DFT results

| formula | space group | case | functional | remark | result | experiment |
|---|---|---|---|---|---|---|
| TaS$_{2}$ | #166 | (0001)-plane biaxial strain: -0.8% | LDA | - | volume 18 Å³ per atom | unstrained TaS2 (Fmm2): volume 35.06 Å³/atom (diffraction) |
| Zn4S3Se | P3m1 | - | r2SCAN0+SOC | - | calculated smallest direct gap 3.643 eV | - |
| Sr$_{2}$MgAu | #38 | - | PBEsol | - | formation energy -0.4 eV per atom | - |
| Ti$_{3}$Zn$_{6}$SiGe$_{2}$ | #12 | - | PET-MAD-S 1.6 (machine-learned potential) | - | volume 15 Å³ per atom | - |
| Ta$_{5}$Pd | #123 | - | PBEsol | - | volume 17 Å³ per atom | - |
| FeAu$_{2}$Sb | #139 | - | r2SCAN | not the ground state; without LO-TO splitting | highest zone-center phonon frequency 124 cm⁻¹ | - |
| α-Co | #194 | shear strain of +3% between the [1-100] and [0001] directions | rMS-RPBEl | - | net magnetic moment 1.7 μB per atom | unstrained Co (hcp, P63/mmc): saturation moment per atom 1.715 μB (0 K) |
| Ca$_{3}$Sn$_{2}$PbSe$_{6}$ | #12 | - | SevenNet-0 (machine-learned potential) | - | formation energy -1.2 eV per atom | - |
| BaYCuS$_{3}$ | #63 | shear strain of +2.25% between the [001] and [010] directions | MACE-MPA-0 (machine-learned potential) | - | energy relative to the unstrained cell 0.124 meV/atom; shear stress 0.080 GPa | - |
| Zn$_{2}$SiO$_{4}$ | #121 | - | HSE06 | - | calculated smallest direct gap 5.156 eV | Zn2SiO4 (willemite, R-3): band gap 5.4 eV |
| Mg4Pd3AuAl2 | C2 | - | PBEsol | - | longitudinal speed of sound in a polycrystal 4.738 km/s; transverse speed of sound in a polycrystal 2.445 km/s; elastic Debye temperature 313.7 K | - |
| layered hexagonal MgMoN$_{2}$ | - | [0001] axis strained uniaxially by -1% | AM05 | - | energy relative to the unstrained cell 1.664 meV/atom; uniaxial stress, positive in tension -5.244 GPa | - |
| AlB$_{2}$P$_{2}$Sb | #156 | - | PBEsol+D3 | - | volume 16 Å³ per atom | - |
| SnSi$_{3}$ | #160 | (0001)-plane biaxial strain: -1.6% | PBEsol | - | volume 23 Å³ per atom | - |
| MgCdSTe | R3m | +2% biaxial strain in the (0001) plane | MS1 | - | calculated smallest direct gap 1.414 eV | - |
| InGaY2N4 | R3m | - | PBEsol | without LO-TO splitting | highest zone-center phonon frequency 644 cm⁻¹ | - |
| Ti$_{2}$PtNiGe$_{2}$ | #160 | - | HSE06 | - | volume 16 Å³ per atom | - |
| RbKPdBr$_{4}$ | #47 | - | PBEsol | - | volume 35 Å³ per atom | - |
| Mg$_{3}$Zn$_{3}$S$_{2}$Te$_{4}$ | #8 | - | PBEsol | doubtful | static dielectric constant 10 | - |
| Ga$_{4}$Al$_{3}$N$_{7}$ | #160 | - | PBEsol | - | volume 11 Å³ per atom | - |
| Ni2Ag3 | R-3m | - | r2SCAN | - | lowest optical phonon at the zone centre (negative if imaginary) 50.01 cm⁻¹ | - |
| TiNiCuAl | F-43m | +1% biaxial strain in the (001) plane | PBEsol | - | density of states within about 0.2 eV of the Fermi level 0.515 states/eV per atom; mean Fermi velocity 3.110 10⁵ m/s; energy relative to the unstrained cell 1.329 meV/atom; mean in-plane stress, positive in tension 1.626 GPa | - |
| Zr$_{3}$Mo | #129 | - | MACE-MPA-0 (machine-learned potential) | - | volume 21 Å³ per atom | - |
| GaPO$_{4}$ | #82 | [110] axis strained uniaxially by +1% | r2SCAN | - | volume 15 Å³ per atom | unstrained GaPO4 (P3121): volume 12.74 Å³/atom (293 K, diffraction) |
| wolframite-type MgMoO4 | P2/c | -1.2% biaxial strain in the (001) plane | HSE06 | - | calculated band gap 3.9 eV | unstrained MgMoO4 (C2/m): band gap 4.97 eV (single crystal, optical absorption edge) |
| Ag$_{2}$CdVTe$_{4}$ | #121 | [001] axis strained uniaxially by -1.5% | N12 | - | volume 31 Å³ per atom | - |
| TiGeO$_{4}$ | #51 | superlattice period 2 + 2 | r2SCAN | - | volume 11 Å³ per atom | - |
| RbCd$_{2}$BO$_{3}$Cl$_{2}$ | #155 | - | MACE-MPA-0 (machine-learned potential) | - | elastic constant C11 48.97 GPa; elastic constant C12 19.94 GPa; elastic constant C13 14.84 GPa; elastic constant C33 13.35 GPa; elastic constant C44 -0.28 GPa; highest zone-centre vibration of the computed cell 1191 cm⁻¹ | - |
| Cd$_{2}$Ge$_{2}$AsP$_{3}$ | #5 | +2% strain along [100], no Poisson relaxation | HSE06 | - | mean distance to the nearest neighbour 2.421 Å; shortest distance from As to its first shell of neighbours 2.438 Å; longest distance from As to its first shell of neighbours 2.660 Å | - |
| Li$_{2}$AgAsS$_{4}$ | #121 | (100)-plane biaxial strain: +4.5% | HSE03+SOC | - | calculated band gap 2.3 eV | - |
| 2H-WS$_{2}$ | #194 | +2.25% strain along [11-20], no Poisson relaxation | HSE06+D3(BJ) | - | calculated smallest direct gap 2.078 eV | WS2 (P63/mmc): smallest direct gap 1.97 eV (roughly, as the A exciton's energy, at an unstated temperature, by spectroscopic ellipsometry, on exfoliated multilayer flakes) |
| NbW | #65 | - | vdW-DF-cx | - | density of states within about 0.2 eV of the Fermi level 0.617 states/eV per atom; mean Fermi velocity 7.592 10⁵ m/s; Drude plasma energy (mean over directions) 8.143 eV; resistivity times mean free path, ρλ (mean over directions) 6.732 10⁻¹⁶ Ω m² | - |